First-principles data

formula, space group, method, cell volume per atom [A^3/atom], measured
tetragonal H8Nb2Sc2Sn2Zr, P4/mmm, DFT (r2SCAN), 11.8, -
triclinic B2Be2Ga6O20Sn3, P-1, hybrid DFT (HSE06), 9.8, -
cubic zirconium oxysulfide (ZrOS), P2_13, r2SCAN+rVV10, 15.5, volume = 15.40 Å³/atom (diffraction)
Y2AlTe2I5, C2/m, r2SCAN0, 42.2, -